{"compound": "Na₂CdGe₂S₆", "space_group": "Cc", "observed": "volume 23.99 Å³/atom (296 K, diffraction)", "method": "PBE0", "average volume per atom [Å³ per atom]": 25}
{"compound": "IrGe", "space_group": "Pnma", "observed": "volume 15.37 Å³/atom (diffraction)", "method": "RPBE", "average volume per atom [Å³ per atom]": 16}
{"compound": "CdSiP₂ chalcopyrite", "method": "revPBE", "average volume per atom [Å³ per atom]": 22}
{"compound": "Na₂SO₄-V", "observed": "volume 12.67 Å³/atom (diffraction)", "method": "r2SCAN", "average volume per atom [Å³ per atom]": 12}
{"compound": "Ce₁₅B₈N₂₅", "space_group": "R-3c", "observed": "volume 13.38 Å³/atom (diffraction)", "method": "HSE06+D3", "average volume per atom [Å³ per atom]": 12}
{"compound": "Cr2GeC MAX phase", "space_group": "P63/mmc", "method": "revPBE", "average volume per atom [Å³ per atom]": 11}
{"compound": "sulvanite Cu₃NbS₄", "observed": "volume 20.80 Å³/atom (294 K, diffraction)", "method": "revTPSS", "average volume per atom [Å³ per atom]": 20}
{"compound": "Rb₂AgVS₄", "space_group": "Fddd", "observed": "volume 28.16 Å³/atom (diffraction)", "method": "vdW-DF-cx", "average volume per atom [Å³ per atom]": 27}